| Crystal | Space group | Case | measured | Method | Volume per atom [Å3/atom] |
|---|---|---|---|---|---|
| Cs2NaAlH6 | Fm-3m, cubic | - | - | SevenNet-l3i5 (machine-learned potential) | 16.2 |
| rocksalt silver monochloride | - | -0.5% (001) biaxial strain | unstrained AgCl (Fm-3m): volume = 21.33 Å³/atom (diffraction) | LDA | 19.1 |
| HfSi4C5 | R3m, rhombohedral | - | - | PBE | 11.3 |
| Ge8S3Se5 | C2/m, monoclinic | 0.5 GPa | - | PET-OMat-S (machine-learned potential) | 21.6 |